Crystal & Space group & Case & Functional & Remark & Mean atomic volume [Å³/atom] & measured \\
\hline
KScPb$_{2}$O$_{6}$ & Amm2 & 10 GPa & MACE-MPA-0 (machine-learned potential) & - & 14.4 & - \\
Ti$_{2}$CSi & Pmmn & - & PET-OMat-S (machine-learned potential) & - & 13.3 & - \\
In$_{2}$NiSn & Fm$\bar{3}$m & - & PBEsol & - & 20.6 & - \\
PbSnSTe & R3m & 1 GPa & PBE & - & 29.3 & - \\
CuGaSSe & Cc & - & PBE+U & - & 21.0 & - \\
ScTaP$_{2}$ & P$\bar{3}$m1 & - & PBEsol & - & 17.0 & - \\
orthorhombic lanthanum manganite & - & - & PBEsol & - & 11.7 & volume = 12.24 Å³/atom (298 K, diffraction) \\
SrGa$_{2}$HfO$_{6}$ & Imm2 & - & PBEsol & - & 11.2 & - \\
ScInAlN$_{3}$ & P3m1 & uniaxial [1$\bar{1}$00] strain of -3% & PET-OMAD-S (machine-learned potential) & - & 10.5 & - \\
zinc-blende cadmium sulphide & - & 6 GPa & PBEsol & - & 22.9 & CdS (F-43m) at ambient pressure: volume = 24.81 Å³/atom (diffraction) \\
Ba$_{2}$ZrSnO$_{6}$ & P4/mmm & 12 GPa & CHGNet 0.3.0 (machine-learned potential) & - & 14.0 & - \\
La3Ti2RuO9 & P4/mmm & at 16 GPa & PET-OMat-S (machine-learned potential) & - & 11.6 & - \\
Zr$_{3}$TiO$_{8}$ & P$\bar{4}$m2 & 5 GPa & rigid-ion Morse (force field) & doubtful & 10.6 & - \\
zinc-blende cadmium(II) oxide & - & - & r²SCAN & - & 16.5 & CdO (Fm-3m): volume = 12.94 Å³/atom (diffraction) \\
Ga$_{2}$SeS & P$\bar{6}$m2 & ε$_{biax}$ = -1.2% in the (0001) plane & LDA & - & 21.8 & - \\
SnSi$_{4}$Ge$_{5}$ & I$\bar{4}$ & uniaxial [100] strain of +1% & GFN1-xTB (tight binding) & - & 23.9 & - \\
cubic STO & Pm$\bar{3}$m & - & PET-MAD-S 1.6+D3(BJ) (machine-learned potential) & - & 11.8 & volume = 11.91 Å³/atom (diffraction) \\
Cu3Se2 & Cmm2 & -3.6% biaxial strain in the (001) plane & r²SCAN & - & 16.9 & unstrained Cu3Se2 (P-421m): volume = 17.54 Å³/atom (diffraction) \\
MgZnGe$_{2}$O$_{6}$ & R3 & - & PBEsol & - & 9.9 & - \\
NaBTe2 & Amm2 & - & MACE-MPA-0 (machine-learned potential) & doubtful: it relaxed to a cell whose proportions differ from the given one's by over 8% & 31.4 & - \\
Mg$_{2}$ZrTiO$_{6}$ & I4mm & - & r²SCAN & - & 13.5 & - \\
InSbO$_{2}$S$_{2}$ & Cmmm & - & MACE-MPA-0 (machine-learned potential) & - & 18.5 & - \\
MgZnV2F10 & C2 & - & PBEsol & - & 12.3 & - \\
PZO (PbZrO$_{3}$) & Amm2 & ε$_{biax}$ = +1% in the (010) plane & PET-OMat-S (machine-learned potential) & - & 15.2 & unstrained PbZrO3 (Amm2): volume = 14.36 Å³/atom (diffraction) \\
Sr2MnTeO6 & I4/m & - & PBEsol & not the ground state & 12.8 & - \\
GeTeO4 & Cmmm & - & PBE & - & 12.6 & - \\
WMo4C5 & Amm2 & +0.8% biaxial strain in the (001) plane & MACE-MPA-0 (machine-learned potential) & - & 10.4 & - \\
In2GaAlO6 & P-6m2 & +3% biaxial strain in the (11-20) plane & SevenNet-l3i5+D3(BJ) (machine-learned potential) & - & 11.8 & - \\
HfNb$_{3}$Si$_{4}$ & Pmmm & 4 GPa & PBEsol & - & 15.4 & - \\
AgCuAl & I4mm & - & PBE & - & 14.8 & - \\
MgAg$_{2}$GeTe$_{4}$ & I$\bar{4}$ & ε$_{biax}$ = -2.4% in the (001) plane & PET-MAD-S 1.6 (machine-learned potential) & - & 31.5 & - \\
rock-salt holmium arsenide & - & - & MS2 & doubtful: the cell isn't fully relaxed & 23.6 & volume = 24.00 Å³/atom (diffraction) \\